DFT results

1. Co2Ni3Si10 (space group I4/mmm): MACE-MPA-0 (machine-learned potential) shear modulus (Hill average) 63.26 GPa, Young's modulus (Hill average) 170.5 GPa, elastic constant C11 282.8 GPa, elastic constant C12 116.9 GPa, elastic constant C13 159.1 GPa, elastic constant C33 237.8 GPa
2. AuAg2CuIn (space group R3m), under an applied pressure of 2 GPa: DFT (LDA) (remark: doubtful) density of states within about 0.2 eV of the Fermi level 0.262 states/eV per atom
3. GeBi2Se2Te2 (space group Imm2): PET-MAD-S 1.6 (machine-learned potential) volume 31.9 Å³ per atom
4. monoclinic ZrO2 (space group P21/c): PET-OMat-S (machine-learned potential) volume 12.0 Å³ per atom [measured: volume = 11.72 Å³/atom (diffraction)]
5. Ca3Zr2S4Te3 (space group I4mm): MACE-MPA-0 (machine-learned potential) lowest optical phonon at the zone centre (negative if imaginary) -79.30 cm⁻¹
6. IrCoAl2 (space group P4/mmm), +2.4% [001] uniaxial strain: DFT-PBEsol lattice constant a 2.900 Å, lattice constant c 5.935 Å, density 10.15 g/cm³, mean distance to the nearest neighbour 2.506 Å, shortest distance from Co to its first shell of neighbours 2.479 Å, longest distance from Co to its first shell of neighbours 2.479 Å
7. CdI2-type FeI2: DFT (LDA) density of states within about 0.4 eV of the Fermi level 1.180 states/eV per atom, largest spin moment on one atom 3.384 μB [measured: ordered moment = 3.7 μB (CdI2 type, for Fe)]
8. Sc3PbC (space group Pm-3m): DFT-PBE density of states within about 0.2 eV of the Fermi level 0.503 states/eV per atom